## manganese chromite (I41md)
PET-OMat-S (machine-learned potential) results
remark: doubtful
G_H: 67.61 GPa
Hill-averaged Young's modulus: 178.2 GPa
ν_H: 0.318
longitudinal sound speed in the polycrystalline material: 7.378 km s⁻¹
transverse wave speed c_T in a polycrystalline solid: 3.815 km s⁻¹
elastic Debye temperature θ_D: 565.2 K

## ordered Zr0.5Ti0.5N (P4/mmm), -2.4% biaxial strain in the (001) plane
PET-OMAD-S (machine-learned potential) results
minimum optical phonon frequency ω_min at the Γ point (imaginary modes negative): 207.8 1/cm

## NiFeSbI (P3m1)
DFT-PBEsol results
average volume per atom: 17.8 Å3/atom

## Hg2SSe (P3m1)
DFT-PBE results
average volume per atom: 28.9 Å3/atom

## AgBa2Sb (Fm-3m), +1% biaxial strain in the (110) plane
DFT-r2SCAN results
strain energy per atom: 1.218 meV atom⁻¹
average in-plane stress (tensile positive): 0.583 GPa

## ordered Bi2S1.5Te1.5 (R3m), +1% uniaxial strain along [1-100]
PET-MAD-S 1.6+D3(BJ) (machine-learned potential) results
average volume per atom: 30.1 Å3/atom

## SiWO5 (Pm), +1.5% biaxial strain in the (001) plane, other dimensions held
DFT-PBEsol results
remark: doubtful
electron effective mass: 1.67 m_0

## ReMo2NbS8 (Imm2), +1.5% biaxial strain in the (010) plane
PET-MAD-S 1.6+D3(BJ) (machine-learned potential) results
average volume per atom: 18.5 Å3/atom

## BPTe4 (I222)
PBE+D3(BJ) results
DOS within ~0.2 eV of E_F: 0.290 states/eV per atom

## AlRu2BiO6 (R3)
PET-OMat-S (machine-learned potential) results
elastic constant C44: 45.55 GPa
ν_H: 0.395
longitudinal sound speed in the polycrystalline material: 5.672 km s⁻¹
transverse wave speed c_T in a polycrystalline solid: 2.364 km s⁻¹
elastic Debye temperature θ_D: 351.5 K

## MnPdBa3O6 (R-3c)
PBE+U results
max. atomic spin moment m_s: 4.590 μB

## ordered HgSe0.25Te0.5S0.25 (Aem2), -2.25% biaxial strain in the (001) plane
DFT-PBEsol results
average volume per atom: 30.3 Å3/atom

## TaTi2YO8 (I-4m2)
DFT-PBE results
average volume per atom: 12.7 Å3/atom

## TaRuZn2 (Fm-3m)
DFT-PBE results
remark: doubtful: the cell is unstable against strain in DFT
elastic constant C11: 151.0 GPa
elastic constant C12: 197.2 GPa
elastic constant C44: 134.8 GPa

## InGa5N6 (P3m1), -1% biaxial strain in the (0001) plane
DFT-PBEsol results
calculated direct band gap: 0.753 eV

## AlGa2In3As6 (Cm)
PET-OMAD-S (machine-learned potential) results
minimum optical phonon frequency ω_min at the Γ point (imaginary modes negative): 40.45 1/cm

## AlNbN2 (P-3m1)
DFT-PBE results
average volume per atom: 9.8 Å3/atom

## BaBrI (F-43m), at 2 GPa
DFT-r2SCAN results
minimum optical phonon frequency ω_min at the Γ point (imaginary modes negative): 93.40 1/cm

## ordered Mg0.5Zn0.5O (P-4m2)
GW (G0W0@PBE) results
calculated band gap: 3.59 eV
measured: Mg0.5Zn0.5O (alloy, P63mc): band gap = 4.5 eV (film)

## NaCl-type gallium arsenide
PET-MAD-S 1.6 (machine-learned potential) results
average volume per atom: 18.9 Å3/atom
measured: GaAs (F-43m): volume = 22.59 Å³/atom (diffraction)

## ordered In0.25Ga0.5Al0.25As (P-4m2), -3.6% uniaxial strain along [100]
DFT-r2SCAN results
remark: doubtful
electron effective mass: 0.07 m_0

## In3PAs2 (Imm2)
r2SCAN+rVV10 results
minimum optical phonon frequency ω_min at the Γ point (imaginary modes negative): 53.92 1/cm

## rutile tungsten dioxide, +2.4% biaxial strain in the (001) plane, other dimensions held
DFT (LDA) results
strain energy per atom: 31.06 meV atom⁻¹
average in-plane stress (tensile positive): 18.25 GPa

## CuSrLaTeO6 (F-43m)
DFT-PBE results
ρ_calc: 6.420 g/cc
mean nearest-neighbour distance: 2.166 Å
a-axis lattice constant: 8.100 Å
average of the 6 shortest interatomic distances from the Cu site: 2.070 Å